AsB$_5$PSb$_3$ [No. 160] | CHGNet 0.3.0 (machine-learned potential) | lowest optical phonon at the zone centre (negative if imaginary) 47.49 cm⁻¹
InO$_4$W [No. 65] | MS-PBEl | energy of formation -1.6 eV/atom
CaO$_2$S$_2$Sr$_3$ [No. 65] | DFT-HSE06 (remark: doubtful: it includes the strain energy of another functional's geometry) | energy of formation -2.3 eV/atom
Ir$_2$Ni [No. 164], -2% [11$\bar{2}$0] uniaxial strain | r2SCAN+rVV10 | volume 13 Å³/atom
BaCu$_2$Mg$_2$ [No. 69] | DFT-HSE06 | density of states within about 0.4 eV of the Fermi level 0.474 states/eV per atom
La2NiZnC [P4/mmm] | r2SCAN+SOC | volume 21 Å³/atom
InGaBi2S2 [Cm], +1.12% shear strain between [001] and [010] | r2SCAN+D3(BJ) | lowest optical phonon at the zone centre (negative if imaginary) 44.69 cm⁻¹
IrW$_3$ [No. 223], using the Cr$_3$Ir cell parameters | DFT-HSE06 | lowest optical phonon at the zone centre (negative if imaginary) 139.2 cm⁻¹
AsC$_2$Lu$_4$Sb [No. 187] | DFT-r2SCAN | volume 19 Å³/atom
Au$_3$TaTe$_4$ [No. 215] | CAM-B3LYP | calculated band gap 4.2 eV
BiI$_6$Li$_2$Na [No. 146], biaxially strained by -1.5% in the (0001) plane | DFT-r2SCAN | lowest optical phonon at the zone centre (negative if imaginary) 37.53 cm⁻¹ | mean electronic relative permittivity 4.627 | long-wavelength refractive index (mean over directions) 2.151 | birefringence (extraordinary less ordinary index) -0.031
Cl$_8$Hg$_2$PdRb$_2$ [No. 12], [010]–[001] shear strain: +2.25% | DFT-r2SCAN | mean distance to the nearest neighbour 2.488 Å | shortest distance from Rb to its first shell of neighbours 3.364 Å | longest distance from Rb to its first shell of neighbours 3.674 Å
AgPd$_2$Pt [No. 123] | EAM (force field) | elastic constant C44 63.30 GPa | Poisson's ratio (Hill average) 0.360 | longitudinal speed of sound in a polycrystal 4.051 km/s | transverse speed of sound in a polycrystal 1.893 km/s | elastic Debye temperature 256.1 K
EuNi3 [R-3m] | DFT-HSE06 (remark: doubtful: the cells may be in different spin or electronic states, so their differences needn't come from the stated change) | volume 18 Å³/atom
V2Co3 [I4/mmm], at 16 GPa | DFT-r2SCAN | density of states within about 0.2 eV of the Fermi level 0.770 states/eV per atom | spin polarisation near the Fermi level -12.26 % | largest spin moment on one atom 1.553 μB
CaCuPtSi$_2$ [No. 119], biaxially strained by +1.2% in the (001) plane | r2SCAN+SOC | volume 17 Å³/atom
CuAlTe$_2$ (copper aluminum ditelluride) [No. 160] | MACE-MPA-0 (machine-learned potential) | energy of formation -0.3 eV/atom
Br$_4$Cl$_2$Li$_2$Re [No. 2] | BEEF-vdW (remark: not the ground state) | volume 27 Å³/atom
ordered In$_{0.2}$Al$_{0.8}$Sb [No. 8] | DFT-PBEsol (remark: doubtful) | mean electron mass 0.21 m_e
Sr$_2$PbO$_4$ (strontium orthoplumbate) [No. 11], using the Sr$_2$GeO$_4$ cell parameters | DFT-HSE06 | calculated band gap 3.5 eV; vs observed: Sr2PbO4 (Pbam): optical gap 1.75 eV (roughly, at room temperature, by diffuse reflectance, on a powder)
Ge$_2$SiTi$_3$W$_3$ [No. 189] | TPSS | density of states within about 0.4 eV of the Fermi level 0.729 states/eV per atom
CInMoTa [No. 164] | DFT-r2SCAN | density 11.11 g/cm³ | mean distance to the nearest neighbour 2.350 Å | lattice constant a 3.141 Å | lattice constant c 14.12 Å | mean distance from the Mo site to its 3 nearest neighbours 2.125 Å
Ge$_4$HfTa$_4$Ti$_2$Zr [No. 38] | optB88-vdW | density of states within about 0.4 eV of the Fermi level 0.581 states/eV per atom
B$_3$N$_2$P [No. 44], biaxially strained by +2.4% in the (100) plane | DFT-r2SCAN (remark: without LO-TO splitting) | top optical phonon 951 cm-1
TaN (tantalum nitride) [No. 109], biaxially strained by +1.6% in the (001) plane | DFT-r2SCAN | strain normal to the (001) plane -0.701 %
O$_8$TaTi$_2$Y [No. 119] | DFT-PBEsol | hole mass (harmonic mean over directions) 4.199 m_e | shear modulus (Hill average) 62.30 GPa | Young's modulus (Hill average) 169.0 GPa | elastic constant C11 338.2 GPa | elastic constant C12 94.91 GPa
CHf$_2$Ti$_2$ [No. 164] | DFT-PBEsol | bulk modulus 128 GPa
Sr2ZnTe2F2 [P-4m2], +2.4% biaxial strain in the (100) plane | DFT-PBEsol | volume 24 Å³/atom
TaFeCoPb [F-43m] | DFT-r2SCAN (remark: doubtful) | lowest optical phonon at the zone centre (negative if imaginary) 128.6 cm⁻¹
Ge7Si9 [P3m1] | DFT-r2SCAN | lowest optical phonon at the zone centre (negative if imaginary) 42.44 cm⁻¹ | mean lattice thermal conductivity at 300 K 67.20 W/(m K) | lattice thermal conductivity along the c axis at 300 K 43.27 W/(m K) | mean lattice thermal conductivity at 300 K with a single isotope of each element 78.49 W/(m K)
Cd₆SSeTe₄ [P3m1] | rVV10 | lowest optical phonon at the zone centre (negative if imaginary) -44.77 cm⁻¹
ordered K$_{0.4}$Li$_{0.6}$I [No. 12] | DFT (LDA) | calculated band gap 4.0 eV